{"compound": "CdCuSe2", "space_group": "R3m, #160", "method": "MACE-MPA-0 (machine-learned potential)", "frequency of the lowest Γ-point optical mode (negative values denote imaginary frequencies) [cm⁻¹]": 39.24}
{"compound": "La2O3", "space_group": "P-3m1, #164", "system": "neutral vacancy on the O sublattice (4-fold site), (0001) biaxial strain ε = -1%, 30-atom cell, La-rich limit", "method": "PBEsol", "ΔE_f [eV]": 0.77}
{"compound": "Ru2Ir5Co5", "space_group": "P3m1", "method": "PBEsol", "degree of spin polarisation around E_F [%]": -1.60, "largest on-site spin moment [Bohr magnetons]": 1.604}
{"compound": "(010)-oriented ordered TaAs0.5P0.5 surface", "space_group": "Imm2, #44", "system": "film thickness 5.1 Å", "method": "PBE", "remark": "doubtful: it includes the strain energy of another functional's geometry", "surface formation energy [J/m^2]": 2.58}
{"compound": "Ca3La3Pb2", "space_group": "R-3m, #166", "method": "PBEsol", "DOS within ~0.4 eV of E_F [states/eV per atom]": 0.859}
{"compound": "Ba4TiFeTa2O12", "space_group": "I4/mmm, #139", "method": "HSE06", "largest on-site spin moment [Bohr magnetons]": 3.742}
{"compound": "ordered Ge0.125Si0.875", "space_group": "C2/m, #12", "method": "PBE+rVV10L", "calculated E_gap [eV]": 0.52}
{"compound": "A15 Nb3Sn", "system": "Pb incorporated on the Sn sublattice, 1 in every 8 substituted", "method": "r2SCAN+rVV10", "substitution energy [eV]": 1.01}
{"compound": "CoNiSn4", "space_group": "P4/mmm, #123", "system": "Ag incorporated on the Ni sublattice, 1 in every 4 substituted", "method": "MACE-MPA-0 (machine-learned potential)", "substitution energy [eV]": 0.98}
{"compound": "rock-salt ScN", "space_group": "Fm-3m, #225", "method": "PBE", "volume [Å³/atom]": 11.5, "measured": "volume 11.39 Å³/atom (diffraction)"}
{"compound": "TaNbAl6", "space_group": "Cmmm", "system": "neutral Nb-on-Ta antisite, 32-atom cell", "method": "PBEsol", "DOS within ~0.4 eV of E_F [states/eV per atom]": 0.163}
{"compound": "(111)-oriented CaCl2 surface", "space_group": "Fm-3m, #225", "system": "film thickness 11.5 Å", "method": "HSE06@PBE", "CBM depth below vacuum [eV]": 1.83}